{"compound": "BeCaSrP2", "space_group": "Cmc2_1", "method": "DFT (r2SCAN)", "D_calc [g/cm^3]": 3.011, "mean NN distance [Å]": 2.571, "a-axis length [Å]": 4.024, "lattice parameter b [Å]": 15.69, "lattice parameter c [Å]": 6.942, "mean distance between the beryllium site and the 4 closest atoms [Å]": 2.402}
{"compound": "Sb2O2Se", "space_group": "P21/m", "method": "HSE06+D3(BJ)", "formation energy per atom [eV atom⁻¹]": -0.8}
{"compound": "In2Ga2AlAs5", "space_group": "I-4m2", "system": "on the lattice of In2Ga2AlSb5", "method": "DFT (r2SCAN)", "lowest q = 0 optical phonon frequency ν_opt (minus sign if imaginary) [cm⁻¹]": 44.89}
{"compound": "Zn2Sc6O", "space_group": "Fm-3m", "method": "MACE-MPA-0 (machine-learned potential)", "formation energy per atom [eV atom⁻¹]": -0.8}
{"compound": "MgCdSc8Zr2", "space_group": "I4/mmm", "system": "+1.6% biaxial strain in the (110) plane", "method": "DFT (PBEsol)", "remark": "without LO-TO splitting", "highest optical phonon frequency at Γ [cm⁻¹]": 250}
{"compound": "Zn2Cd4S3Se3", "space_group": "P3m1", "method": "hybrid DFT (HSE06)", "calculated lowest direct band-gap energy E_dir [eV]": 1.722}
{"compound": "Pt2Cs4S2TeSe", "space_group": "Cm", "method": "DFT (r2SCAN)", "formation energy per atom [eV atom⁻¹]": -1.1}
{"compound": "BAl2As3", "space_group": "P3m1", "method": "PET-OMAD-S+D3(BJ) (machine-learned potential)", "formation energy per atom [eV atom⁻¹]": -0.1}
{"compound": "Mg2Hg2Sr3P4", "space_group": "P-3m1", "method": "hybrid DFT (HSE06)", "remark": "without LO-TO splitting", "highest optical phonon frequency at Γ [cm⁻¹]": 329}
{"compound": "Al4GaN2Sb3", "space_group": "I-4m2", "method": "DFT (r2SCAN)", "remark": "without LO-TO splitting", "highest optical phonon frequency at Γ [cm⁻¹]": 499}
{"compound": "Sc3VO4Br4", "space_group": "Fmm2", "system": "at 6 GPa", "method": "vdW-DF2", "maximum atom-resolved spin moment [μB]": 1.792}
{"compound": "Cu2CdSiSe4", "space_group": "I-42m", "method": "DFT (r2SCAN)", "V/N [A^3/atom]": 22}
{"compound": "TaP", "space_group": "I4_1md", "system": "(001) biaxial strain, ε = -0.8%", "method": "hybrid DFT (HSE06)", "calculated electronic band gap [eV]": 0.0, "experiment": "unstrained TaP (I41md): band gap 0 eV (metallic, no gap)"}
{"compound": "Sc2C", "space_group": "R-3m", "method": "r2SCAN+rVV10", "average DOS within approximately ±0.4 eV of the Fermi level [states/eV per atom]": 0.614}
{"compound": "K2HSeI", "space_group": "P2_1/m", "method": "DFT (PBEsol)", "polycrystalline shear wave velocity [km/s]": 1.377, "Debye temperature (elastic) [K]": 144.3}
{"compound": "AlGa2N3", "space_group": "I-4m2", "system": "[110] axis strained uniaxially by +1.6%", "method": "DFT (PBEsol)", "V/N [A^3/atom]": 11}